{"formula": "MnPd4", "sg": "P-1", "case": "+1% uniaxial strain along [010]", "xc": "GGA-PBEsol", "calculated VBM–CBM gap [eV]": 0.0}
{"formula": "monoclinic GaAs5", "sg": "Cc", "case": "at a pressure of 4 GPa", "xc": "optB88-vdW", "cell volume per atom [Å³ per atom]": 22}
{"formula": "Ag2PdO2", "sg": "Immm", "case": "+1% biaxial strain in the (010) plane", "xc": "r²SCAN", "longest Ag bond length in the first coordination shell [angstrom]": 2.262, "strain perpendicular to the (010) plane [%]": -0.767}
{"formula": "rhombohedral CsInI3", "sg": "R-3c", "case": "in the unit cell of CsInBr3", "xc": "TASK", "calculated VBM–CBM gap [eV]": 0.0}
{"formula": "tetragonal Cu7Al", "sg": "I4/mmm", "xc": "r²SCAN", "DOS near E_F (about ±0.2 eV) [states/eV per atom]": 0.274}
{"formula": "Ni2Pd5", "sg": "C2/m", "xc": "r²SCAN", "cell volume per atom [Å³ per atom]": 14}
{"formula": "tetragonal ordered Mg0.25Zn0.75Pt", "sg": "I4/mmm", "xc": "GGA-PBEsol", "bulk modulus B [GPa]": 185}
{"formula": "hexagonal ScPtNiGa", "sg": "P63mc", "xc": "GGA-PBEsol", "DOS near E_F (about ±0.2 eV) [states/eV per atom]": 0.650}
{"formula": "NiMoO4", "sg": "Cmcm", "case": "spins parallel", "xc": "Hartree-Fock", "maximum local spin moment [μ_B]": 1.869, "expt.": "NiMoO4 (C2/m): ordered moment 1.45 μB (for Ni, 1.5 K, neutron powder diffraction)"}
{"formula": "GaAl3N3Sb", "sg": "Cm", "xc": "r²SCAN", "mass per unit volume [g cm⁻³]": 4.123, "mean nearest-neighbour distance [angstrom]": 1.980, "cell length a [angstrom]": 12.06, "b-axis length [angstrom]": 3.158, "lattice parameter c [angstrom]": 8.078, "conventional unit cell angle β [°]": 124.6}
{"formula": "Ta5Ti3", "sg": "Im-3m", "case": "on the lattice of Ta5W3", "xc": "r2SCAN+D3(BJ)+SOC", "DOS near E_F (about ±0.2 eV) [states/eV per atom]": 1.587}
{"formula": "orthorhombic Ti5NbRu6", "sg": "Immm", "xc": "r²SCAN", "cell volume per atom [Å³ per atom]": 15}
{"formula": "tetragonal WMo6", "sg": "I4/mmm", "xc": "PET-OMat-S (machine-learned potential)", "Voigt–Reuss–Hill shear modulus [GPa]": 116.2, "Young's modulus (Voigt–Reuss–Hill average) [GPa]": 302.5, "elastic modulus C11 [GPa]": 445.6, "elastic modulus C12 [GPa]": 157.8, "elastic modulus C13 [GPa]": 157.5, "elastic modulus C33 [GPa]": 446.7}
{"formula": "AgAuNiIn", "sg": "P3m1", "xc": "HSE", "θ_D from the mean sound velocity [K]": 194.3}
{"formula": "tetragonal Zr3MoCo2Cu2", "sg": "P4mm", "xc": "r²SCAN", "calculated VBM–CBM gap [eV]": 0.0}
{"formula": "rhombohedral ordered Ge1.5Si1.5C2", "sg": "R3m", "case": "at a pressure of 4 GPa", "xc": "r2SCAN+rVV10", "ΔV/V [%]": -4.777}
{"formula": "2H-indium(III) arsenide", "xc": "SCAN+rVV10", "cell volume per atom [Å³ per atom]": 28, "expt.": "InAs (F-43m): volume 27.79 Å³/atom (diffraction)"}
{"formula": "trigonal Fe2Co3", "sg": "P3m1", "case": "-2% axial strain in the [0001] direction", "xc": "BLYP", "DOS near E_F (about ±0.2 eV) [states/eV per atom]": 1.444, "spin polarization P close to the Fermi level [%]": -6.48, "maximum local spin moment [μ_B]": 2.185}
{"formula": "rhombohedral RbBrI6", "sg": "R-3m", "xc": "DFT-LDA", "cell volume per atom [Å³ per atom]": 42}
{"formula": "hexagonal PdNi5", "sg": "P-62m", "xc": "GGA-PBEsol", "mass per unit volume [g cm⁻³]": 9.884, "mean nearest-neighbour distance [angstrom]": 2.480, "cell length a [angstrom]": 4.355, "lattice parameter c [angstrom]": 4.091, "mean distance between the palladium site and the 12 closest atoms [angstrom]": 2.530}
{"formula": "M'-yttrium tantalate", "sg": "P2/c", "case": "+1.2% [010]/[001] shear strain", "xc": "HSE", "electron effective mass [m_e]": 1.64}
{"formula": "tetragonal AgIn8", "sg": "I4/mmm", "case": "at a pressure of 2 GPa", "xc": "GGA-PBEsol", "cell volume per atom [Å³ per atom]": 23}
{"formula": "tetragonal CO2 (carbon dioxide)", "sg": "P42/mnm", "case": "at a pressure of 1.5 GPa", "xc": "PBEsol+D3(BJ)", "cell volume per atom [Å³ per atom]": 12, "expt.": "CO2 (Pa-3) at ambient pressure: volume 14.82 Å³/atom (150 K, diffraction)"}
{"formula": "rhombohedral AlB6As7", "sg": "R3", "xc": "GFN1-xTB (tight binding)", "wavenumber of the lowest-lying optical phonon at the Brillouin zone centre (negative if imaginary) [cm⁻¹]": 136.6}
{"formula": "tetragonal Co5Al4Pb", "sg": "P4/mmm", "xc": "PBEsol+DMFT", "maximum long-time d-shell magnetic moment in the paramagnetic phase [μ_B]": 0.268, "largest instantaneous d-shell magnetic moment [μ_B]": 1.356, "quasiparticle mass enhancement factor m*/m_b": 1.510}
{"formula": "monoclinic Hf2Ag2ZnF14", "sg": "C2/m", "case": "at a pressure of 5 GPa", "xc": "r²SCAN", "electron effective mass [m_e]": 1.71}
{"formula": "tetragonal U3Si (triuranium silicide)", "sg": "I4/mmm", "xc": "MACE-MPA-0 (machine-learned potential)", "θ_D from the mean sound velocity [K]": 219.0}
{"formula": "P", "sg": "Fmmm", "case": "at 3 GPa", "xc": "rev-vdW-DF2", "cell volume per atom [Å³ per atom]": 15, "expt.": "P (Cmce) at ambient pressure: volume 19.03 Å³/atom (293 K, diffraction)"}
{"formula": "monoclinic SrHOCl", "sg": "C2/m", "xc": "SevenNet-l3i5 (machine-learned potential)", "Voigt–Reuss–Hill shear modulus [GPa]": 10.06, "Young's modulus (Voigt–Reuss–Hill average) [GPa]": 26.94, "VRH Poisson's ratio": 0.339, "polycrystalline longitudinal sound velocity [km/s]": 3.731, "polycrystalline shear wave velocity [km/s]": 1.843, "θ_D from the mean sound velocity [K]": 228.4}
{"formula": "triclinic CH8N4O4Te", "sg": "P-1", "xc": "r2SCAN+D3(BJ)", "cell volume per atom [Å³ per atom]": 9}
{"formula": "hexagonal SrAu3Ni2", "sg": "P6/mmm", "xc": "HSE", "cell volume per atom [Å³ per atom]": 19}
{"formula": "orthorhombic Ti2CrSi6", "sg": "C222", "xc": "MACE-MPA-0 (machine-learned potential)", "cell volume per atom [Å³ per atom]": 13}